Calculated properties

[DFT (LDA)] CoAlSi [F-43m]: bulk modulus = 163 GPa
[optPBE-vdW] tetragonal Ti3AuAl2 [P4/mmm]: bulk modulus = 120 GPa
[DFT (PBEsol)] tetragonal HfTi2Al4 [I4/mmm]: bulk modulus = 119 GPa
[DFT (PBEsol)] tetragonal CrSi2 [P4/mmm] (remark: not the ground state): bulk modulus = 159 GPa; vs experimental value: CrSi2 (P6222): bulk modulus 172 GPa (single crystal)
[DFT (PBEsol)] tetragonal CdBeSSe [P-4m2]: bulk modulus = 70 GPa
[AM05] ZrSn6 [Fm-3m]: bulk modulus = 66 GPa
[SevenNet-l3i5+D3(BJ) (machine-learned potential)] tetragonal NaInPbO4 [I-4]: bulk modulus = 30 GPa
[DFT (PBEsol)] Sc2HfN2 [Immm]: bulk modulus = 168 GPa